Simulation summary

When Sn2CuAg5 in Pmm2 (uniaxial [100] strain of -1.5%) is calculated with DFT-PBEsol, the cell volume per atom is 17.4 Å^3/atom.
We ran DFT-PBE on GeBiInSe4 in I-4m2 and found that its cell volume per atom is 27.1 Å^3/atom.
When CdSiCTe in P3m1 is calculated with MACE-MPA-0 (machine-learned potential), the cell volume per atom is 22.3 Å^3/atom.
We ran DFT-r2SCAN on Mo2WN3 in Cm and found that its cell volume per atom is 10.0 Å^3/atom.
We ran DFT-PBEsol on Ba8Sb4OH2 in I4/mmm and found that its cell volume per atom is 32.9 Å^3/atom.
When palladium dioxide in I4_1/amd is calculated with DFT-PBE, the cell volume per atom is 12.9 Å^3/atom.
When HfYC4 in Pmmm (-1% biaxial strain parallel to (001)) is calculated with DFT-PBEsol, the cell volume per atom is 9.9 Å^3/atom.
When Hg2SeS in P-4m2 is calculated with r²SCAN+rVV10, the cell volume per atom is 27.5 Å^3/atom.
When Nb2AsP in Imm2 is calculated with PET-OMat-S (machine-learned potential), the cell volume per atom is 17.0 Å^3/atom.
As measured, TiLa2MgO6 (P21/c) has a volume of 12.10 Å³/atom (diffraction). We ran DFT-PBEsol on TiLa2MgO6 in P4/mmm and found that its cell volume per atom is 11.8 Å^3/atom.
When TiWO4 in P-6m2 is calculated with PBE+D3(BJ), the cell volume per atom is 11.4 Å^3/atom.
When PbCdZn2 in F-43m is calculated with PET-OMat-S (machine-learned potential), the cell volume per atom is 22.4 Å^3/atom.
Experimentally, Rh (Fm-3m) at ambient pressure has a volume of 13.75 Å³/atom (diffraction). When rhodium metal (P = 10 GPa) is calculated with CHGNet 0.3.0 (machine-learned potential), the cell volume per atom is 13.7 Å^3/atom.
When AlGaTe3 in Imma is calculated with optB88-vdW, the cell volume per atom is 29.8 Å^3/atom.
When Sn2Hg2Ca3Sr in P-4m2 (uniaxial [001] strain of +1.5%) is calculated with DFT-PBE, the cell volume per atom is 29.9 Å^3/atom.
When SiCO4 in P2_1 (+1.6% biaxial strain parallel to (010)) is calculated with PET-MAD-S 1.6 (machine-learned potential), the cell volume per atom is 10.9 Å^3/atom.